Simulation summary

Within rev-vdW-DF2, trigonal MoTaS₃Se in P3m1 is found to have a volume of 19.3 Å³ per atom.
Within DFT-PBEsol, Si2CN4 in Aea2 is found to have an electron effective mass of 1.00 electron masses.
ThCr2Si2-type TlCo₂S₂ was studied in DFT-PBE, where its density equals 7.048 g/cm³, its mean distance to the nearest neighbour equals 2.440 Å, its lattice constant a equals 3.729 Å, its lattice constant c equals 13.09 Å and its mean distance from the Co site to its 4 nearest neighbours equals 2.209 Å. Experiment gives TlCo2S2 (I4/mmm) a = 3.741 Å (X-ray diffraction).
Within PBE0, tetragonal TiZrPb₂O₆ in P4/mmm (under 5 GPa pressure) is found to have a calculated band gap of 4.07 eV.
Within DFT-PBE, orthorhombic Ta₂O₅ in Pmm2 is found to have a lattice constant a of 3.864 Å, a lattice constant b of 7.411 Å, a lattice constant c of 6.229 Å, a density of 8.227 g/cm³, a mean distance to the nearest neighbour of 1.948 Å and a shortest distance from Ta to another atom of 1.929 Å. When Ta2O5 (phase not stated) is measured, the density is 8.02 g/cm³.
Within GW (G0W0@PBE), rock salt NaF in Fm3̄m (uniaxial [110] strain of +2%) is found to have a calculated band gap of 10.26 eV. In experiments on unstrained NaF (Fm-3m), the band gap is 11.9 eV.
An ultrathin sheet of ordered GeS₀.₅Se₀.₅ (in the unit cell of Sn₂SSe) was studied in DFT-PBEsol, where its electron affinity equals 3.83 eV.
hexagonal Ti₃C₂Ge in P6₃/mmc ((0001)-plane biaxial strain: +1.5%) was studied in DFT (r2SCAN) (remark: without LO-TO splitting), where its highest zone-center phonon equals 660 cm⁻¹. In experiments on unstrained Ti3C2Ge (P63/mmc), the highest zone-centre phonon is 664 cm⁻¹ (highest Raman-active mode, A1g, Raman spectroscopy).
Within DFT (r2SCAN), Cr2Te3 in R-3 is found to have a magnetic moment of 0.02 μB per atom. Experimentally, Cr2Te3 (P-31c) has a net moment of 0.8 μB/atom (from magnetisation measurements).
Within PBE0@PBE, monoclinic ordered Sn₀.₅Ge₀.₅F₄ in C2/m (uniaxial [010] strain of +1%) is found to have a calculated smallest direct gap of 6.714 eV.
Within MACE-MPA-0 (machine-learned potential), tetragonal CrTiN₂ in P4/mmm ((110)-plane biaxial strain: +2.4%) is found to have an energy relative to the unstrained cell of 11.85 meV/atom and a mean in-plane stress, positive in tension of 8.325 GPa.
Within DFT-PBEsol, rutile-type CaBr2 in P42/mnm is found to have a static dielectric constant of 7.7.
monoclinic TiTa₂HfO₈ in Pm (under 8 GPa pressure) was studied in MACE-MPA-0 (machine-learned potential), where its volume equals 11.5 Å³ per atom.
orthorhombic BC₂O in P222₁ was studied in TPSS, where its density of states at the Fermi level equals 0.274 states/eV per atom.
cubic HgTlCl₃ in Pm3̄m was studied in DFT-PBE, where its formation energy equals -0.73 eV per atom.
Within DFT-PBEsol, orthorhombic ordered Sn₀.₄Ge₀.₃Si₀.₃ in Imm2 (uniaxial [001] strain of -1.5%) (remark: doubtful) is found to have a density of states within about 0.2 eV of the Fermi level of 0.078 states/eV per atom.
Within PW91, tetragonal Ni₅PdFeMn in P4/mmm is found to have a calculated band gap of 0.00 eV.
hexagonal ordered W₀.₇₅Mo₀.₂₅Se₂ in P6̄m2 was studied in PET-OMat-S+D3(BJ) (machine-learned potential), where its volume equals 19.9 Å³ per atom.
Within DFT (r2SCAN), tetragonal Al₂GaYN₄ in P4̄2m is found to have a hole mass (harmonic mean over directions) of 1.481 m_e.
Within HSE06@PBE, trigonal GaIn₅Se₅S in P3m1 (uniaxial [11̄00] strain of +1.5%) is found to have a calculated smallest direct gap of 0.703 eV.
Within DFT-PBEsol, a sheet of ZrS2 (+2% biaxial strain in its plane) (remark: without LO-TO splitting) is found to have a highest zone-center phonon of 327 cm⁻¹.
Within CHGNet 0.3.0 (machine-learned potential), orthorhombic NbTaSiGe in Pmm2 (under 1.5 GPa pressure) (remark: doubtful: it relaxed to a cell whose proportions differ from the given one's by over 8%) is found to have a volume of 16.6 Å³ per atom.
Within SCAN, Cr2SeTe in P-3m1 is found to have a magnetic moment of 2.00 μB per atom.
rhombohedral NiCuFe₂ in R3̄m was studied in DFT-PBEsol, where its calculated band gap equals 0.00 eV.
Within DFT (LDA), calomel (HgCl) ((100)-plane biaxial strain: -1%) is found to have an electron effective mass of 0.47 electron masses.
PbGeSi6 in P3m1 was studied in PET-MAD-S 1.6 (machine-learned potential), where its lowest optical phonon at the zone centre (negative if imaginary) equals 45.30 cm⁻¹.
An ultrathin sheet of ordered In₀.₇₅Ga₀.₂₅Te (isotropic in-plane strain of +4.5%) was studied in DFT-PBE, where its mean distance to the nearest neighbour equals 2.793 Å, its height between the outermost atoms equals 5.354 Å, its shortest distance from In to its first shell of neighbours equals 2.673 Å and its longest distance from In to its first shell of neighbours equals 2.956 Å.
anatase (TiO₂) ((001)-plane biaxial strain: -0.75%) was studied in DFT-PBEsol, where its calculated band gap equals 2.18 eV. In the lab, unstrained TiO2 (anatase, I41/amd) shows a band gap of 3.2 eV.
tetragonal SnTi₂SrS₆ in P4/mmm was studied in MACE-MPA-0 (machine-learned potential), where its volume equals 21.5 Å³ per atom.
trigonal Al₂GaPAs₂ in P3m1 was studied in DFT-PBE, where its volume equals 22.7 Å³ per atom.
Within DFT (LDA), rhombohedral SnSi₁₁ in R3 ((0001)-plane biaxial strain: +3%) is found to have an energy relative to the unstrained cell of 23.61 meV/atom and a mean in-plane stress, positive in tension of 5.816 GPa.
Within DFT-PBEsol, trigonal YLaO₃ in P3m1 (under 2.5 GPa pressure) is found to have a static dielectric constant of 20.5. In the lab, YLaO3 (Pnma) shows a static permittivity of 29 (film, La2O3 and Y2O3 combined 1:1).